Simulation summary

formula & symmetry & measured & theory & E_f [eV/atom] \\
\hline
NiSbF₈ & C2/m & - & r2SCAN+U & -2.14 \\
V₄Zn₅ & I4/mmm & - & GGA-PBE & -0.05 \\
Cu4TiSe4 & P-42m & - & r²SCAN & -0.57 \\
KCaPt₄Si₂ & P4/mmm & - & r²SCAN & -0.66 \\
GdPt₂Si₂ & P4/nmm & - & r²SCAN & -1.15 \\
TaMoC₂ & P6₃/mmc & - & GGA-PBE & -0.14 \\
L21 MgNi₂Sn & - & - & r²SCAN & -0.23 \\
HgCr₂Se₄ & P6₃mc & - & r²SCAN & -0.64 \\
FePaO₄ & I4₁md & - & r2SCAN+U & -2.92 \\
YAsO₄ & P4/nbm & - & r²SCAN & -2.56 \\
normal spinel MgAl₂O₄ & - & formation enthalpy = -3.4059 eV/atom (spinel, 298 K, internally consistent dataset, optimised value) & r2SCAN+rVV10 & -3.31 \\
RuMo2Se4 & P-1 & - & GGA-PBEsol & -0.60 \\
RbNiFeF₆ & Pmmm & - & r2SCAN+U & -2.61 \\
Sr₄Fe₂Ru₂O₁₁ & I4/mmm & - & r2SCAN+U & -2.20 \\
Hg₂Fe₃O₂F₇ & C2/m & - & r2SCAN+U & -2.06 \\
NdCuSi & P6₃/mmc & - & r²SCAN & -0.68 \\
RbK₂PdF₅ & P4/mbm & - & r²SCAN & -2.50 \\
ZrPtH & P4/nmm & - & GGA-PBEsol & -0.87 \\
Pb₂BiO₂(AsO₄) & Cmc2₁ & - & r²SCAN & -1.39 \\
SrCuScTe3 & Cmcm & - & r2SCAN+rVV10 & -1.31 \\
MnF2 & Fd-3m & MnF2 (P42/mnm): formation enthalpy = -856.2 kJ/mol (powder, 298 K, solid-electrolyte emf against Ni/NiF2) & r2SCAN+U & -2.72 \\
Lu₂YN₂I₃ & C2/m & - & r2SCAN+rVV10 & -1.70 \\
BiIrS & Pca2₁ & - & r2SCAN+D4 & -0.35 \\
Zr2SiO6 & C2/c & - & r²SCAN & -3.45 \\